DFT results

Compound & Space group & Functional & Remark & Highest Γ-point phonon frequency [cm-1] & experimental value \\
\hline
Mg2Ti3O8 & P63mc & r2SCAN & has imaginary modes; without LO-TO splitting & 734 & - \\
SnMoO4 & I41md & r2SCAN+U & without LO-TO splitting & 751 & SnMoO4 (P213): highest zone-centre phonon 911 cm⁻¹ (nanostructure, Raman) \\
monoclinic HfAgSi$_2$O$_7$ & C2, no. 5 & r2SCAN & without LO-TO splitting & 1080 & - \\
orthorhombic ScZnSr$_2$O$_5$ & Cmc2$_1$, no. 36 & r2SCAN & without LO-TO splitting & 533 & - \\
monoclinic Cu$_2$K$_2$GeS$_4$ & P2/c, no. 13 & r2SCAN & without LO-TO splitting & 394 & - \\
rhombohedral Cd$_2$P$_2$Se$_6$ & R$\bar{3}$, no. 148 & r2SCAN+rVV10 & without LO-TO splitting & 461 & - \\
rhombohedral Mn$_7$F$_{16}$ & R$\bar{3}$, no. 148 & r2SCAN+U & without LO-TO splitting & 581 & - \\
orthorhombic ZrCoCuS$_4$ & Imma, no. 74 & r2SCAN & has imaginary modes; without LO-TO splitting & 405 & - \\
triclinic W$_3$AlO$_8$ & P$\bar{1}$, no. 2 & r2SCAN+U & without LO-TO splitting & 842 & - \\
shandite-type Sn$_2$Co$_3$S$_2$ & - & r2SCAN & without LO-TO splitting & 420 & highest zone-centre phonon 385.1 cm⁻¹ (Helicity-resolved Raman scattering at room temperature) \\
As2Te3O11 & P-1 & r2SCAN+rVV10 & without LO-TO splitting & 864 & - \\
orthorhombic GaBaF$_5$ & P2$_1$2$_1$2$_1$, no. 19 & r2SCAN & without LO-TO splitting & 588 & - \\
cubic CrAsS & P2$_1$3, no. 198 & r2SCAN & without LO-TO splitting & 357 & - \\
orthorhombic ZrFe$_2$O$_5$ & Cmcm, no. 63 & r2SCAN+U & without LO-TO splitting & 755 & - \\
tetragonal SnMnO$_4$ & I$\bar{4}$m2, no. 119 & r2SCAN+U & without LO-TO splitting & 790 & - \\
cubic Cr$_4$CoNiS$_8$ & F$\bar{4}$3m, no. 216 & r2SCAN & without LO-TO splitting & 379 & - \\